Calculated properties

- ε-O [C2/m], at 6 GPa: HSE06+D3(BJ) computed minimum direct energy gap 1.658 eV
- Zn5HgSe3Te3 [P3m1]: HSE06 computed minimum direct energy gap 1.283 eV
- beta-GeO8P2Sr: r2SCAN computed minimum direct energy gap 5.394 eV
- Br5Ga2IK2 [P1]: M05-2X computed minimum direct energy gap 3.957 eV
- Ga3Mg3O14SbSi2 [P321]: vdW-DF2 computed minimum direct energy gap 3.237 eV
- As3Be2GePSn [P1]: r2SCAN computed minimum direct energy gap 1.245 eV
- Cu2HgSeSiTe3 [Cm], (100) biaxial strain, ε = +1%: HSE06 computed minimum direct energy gap 0.702 eV
- BaBiPO6 [P312]: HSE06 computed minimum direct energy gap 3.200 eV
- AlN4ScY2 [C2/m], +2% strain along [010], no Poisson relaxation: PBEsol computed minimum direct energy gap 1.194 eV
- As5B2In3 [Imm2]: HSE06 computed minimum direct energy gap 0.574 eV
- Au2Cu3O6Y [C2/m]: MN12-SX computed minimum direct energy gap 1.681 eV
- F14In2SbSc3 [Imm2], under 20 GPa: HSE06 computed minimum direct energy gap 4.350 eV
- BeCdSe3Zn [Imm2], uniaxial strain ε = -3.6% along [010]: GLLB-SC computed minimum direct energy gap 2.240 eV
- Pb2SSnSrTe3 [Pm], uniaxial strain ε = +1% along [100]: LAK computed minimum direct energy gap 1.165 eV
- FNS [P-421c]: mBJ computed minimum direct energy gap 5.112 eV
- HgSe7TeZn7 [P3m1]: HSE06 computed minimum direct energy gap 1.110 eV
- AgLuMo2O8 [P-3m1], under 5 GPa: N12-SX computed minimum direct energy gap 4.529 eV; vs measured: AgLuMo2O8 (scheelite-type, I41/a) at ambient pressure: band gap 3.08 eV
- C2GeN4 [Pn-3m], constrained to the SiC2N4 lattice: PBEsol computed minimum direct energy gap 4.636 eV
- AsNbO5 [P4/nmm]: r2SCAN computed minimum direct energy gap 4.127 eV
- Ge2PbSSe2 [Imm2], under 4 GPa: AK13 computed minimum direct energy gap 0.654 eV
- Cd2SeTe [P3m1], strained +4.5% in shear between [0001] and [11-20]: HSE06 computed minimum direct energy gap 1.019 eV, E_strain 2.601 meV/atom, shear stress component 0.576 GPa
- C4H4TlI3N2 [P-1], +1.5% strain along [010], no Poisson relaxation: r²SCAN+D3(BJ)+SOC computed minimum direct energy gap 2.087 eV
- HfO2 [Pbcn], uniaxial strain ε = -1.5% along [001]: evGW@r²SCAN computed minimum direct energy gap 7.367 eV; vs measured: unstrained HfO2 (monoclinic, P21/c): smallest direct gap 5.61 eV (powder, 300 K, diffuse reflectance)
- Fe3AlInSi3 [P-1]: LDA (remark: doubtful: the gap is so narrow that the bands may be crossed or inverted) computed minimum direct energy gap 0.127 eV